Calculated properties

compound  space group  experiment  theory  volume [Å³/atom]
Al₃NPAs  Imm2  -  vdW-DF3-opt2  17
Cu3Au-type PdCu₃  -  volume 12.56 Å³/atom (diffraction)  PBEsol  12
YGa3  Pm-3m  -  optB88-vdW  20
La₃Y  Pm-3m  -  PET-OMAD-S (machine-learned potential)  33